| compound | symmetry | system | method | remark | result | experiment |
|---|---|---|---|---|---|---|
| Pb2ZrTiO6 | P4mm | -1.2% biaxial strain in the (001) plane | CHGNet 0.3.0 (machine-learned potential) | doubtful: it relaxed to a cell whose proportions differ from the given one's by over 8% | strain energy 0.739 meV/atom; average in-plane stress (tensile positive) -0.105 GPa | - |
| L12 TaIr3 | Pm-3m | - | SevenNet-l3i5 (machine-learned potential) | - | ΔH_f -0.69 eV per atom | - |
| MoC | F-43m | - | LDA | - | computed band gap 0.00 eV | MoC (phase not stated): band gap 0 eV (a metal, no gap) |
| Sr2MgB2O6 | C2/m | +1.5% biaxial strain in the (010) plane, other dimensions held | MACE-MPA-0 (machine-learned potential) | - | strain energy 3.527 meV/atom; average in-plane stress (tensile positive) 3.017 GPa | - |
| Ti6GaBSb | P-6 | - | GGA-PBE | - | a-axis lattice constant 7.003 Å; cell length c 3.412 Å; density ρ 5.610 g cm⁻³; ⟨d_NN⟩ 2.546 Å; minimum first-shell coordination distance d_min of Sb 2.801 Å; largest Sb–ligand distance in the first coordination shell 2.809 Å | - |
| Ge9Si | I-4m2 | -2.4% biaxial strain in the (001) plane | GFN1-xTB (tight binding) | - | computed band gap 0.00 eV | - |
| KLiNb2Se4 | P-3m1 | +1% uniaxial strain along [11-20] | GGA-PBEsol | - | average transverse strain -0.233 % | - |
| GeSi11 | Pmm2 | - | MACE-MPA-0 (machine-learned potential) | - | B_0 85 GPa | - |
| LuGa2AlO6 | R3 | - | WC | - | hole effective mass (harmonic mean over directions) 1.940 m_0 | - |
| zinc blende ZnS | - | - | PBE+D3(BJ) | - | direction-averaged optical dielectric constant 5.914; directionally averaged long-wavelength refractive index 2.432; extraordinary minus ordinary refractive index 0.000 | electronic permittivity 5.07 (zincblende), refractive index 2.4 (cubic, at 632 nm, 298 K); ZnS (wurtzite, P63mc): size of the birefringence 0.004 (single crystal, at 1400 nm) |
| body-centered cubic Nb | - | - | GGA-PBEsol | - | C44 18.26 GPa | C44 28.7 GPa (single crystal, 300 K) |
| BaNCTeCl | P21/m | +2.4% biaxial strain in the (100) plane, other dimensions held | mBJ | - | CBM effective mass 2.23 m_0 | - |
| IrNi3Si4 | Pm | - | r²SCAN | - | N(E) within ~0.2 eV of E_F 0.256 states/eV per atom | - |
| mullite-type Bi2Al4O9 | - | -2% biaxial strain in the (001) plane | PBE0@PBE | - | computed minimum direct energy gap 4.580 eV | - |
| BaPb2As2O8 | P1 | - | GGA-PBEsol | - | computed minimum direct energy gap 3.553 eV | - |
| Ga2InP2As | Imm2 | -2.4% uniaxial strain along [100], other dimensions held | GGA-PBEsol | - | strain energy 5.665 meV/atom; uniaxial tensile stress (negative in compression) -3.428 GPa | - |
| SnWS3Se | P3m1 | - | LDA | doubtful: it includes the strain energy of another functional's geometry | ΔH_f -0.41 eV per atom | - |
| perovskite LaTiO3 | Pnma | - | LDA | - | N(E) within ~0.4 eV of E_F 0.449 states/eV per atom | - |
| InSbSTe2 | R3m | - | r²SCAN | - | computed minimum direct energy gap 0.444 eV | - |
| As | Cmce | +1.5% uniaxial strain along [001] | PBE+D3(BJ) | - | a-axis lattice constant 3.730 Å; b-axis lattice constant 10.81 Å; cell length c 4.343 Å; density ρ 5.681 g cm⁻³; ⟨d_NN⟩ 2.489 Å; minimum first-shell coordination distance d_min of As 2.489 Å | As (orthorhombic black-phosphorus type, Cmce): a = 3.64, b = 11.09, c = 4.46 Å (X-ray diffraction, on the paper's own axes); unstrained As (arsenolamprite (orthorhombic, black phosphorus type), Cmce): density 5.577 g/cm³ (calculated from X-ray cell, natural mineral) |
| Li7Sn2 | Cmmm | - | r2SCAN+SOC | - | Θ_D (elastic) 370.4 K | - |
| Co4Ge7Si | C2 | +0.75% uniaxial strain along [100] | GGA-PBE | - | V/N 14.4 A^3/atom | - |
| Y2InGaO6 | P-6m2 | - | MACE-MPA-0 (machine-learned potential) | - | B_0 155 GPa | - |
| HfTi2VO8 | Pmmm | +2% uniaxial strain along [001] | GGA-PBE | - | largest O–ligand distance in the first coordination shell 2.114 Å; average transverse strain -0.252 % | - |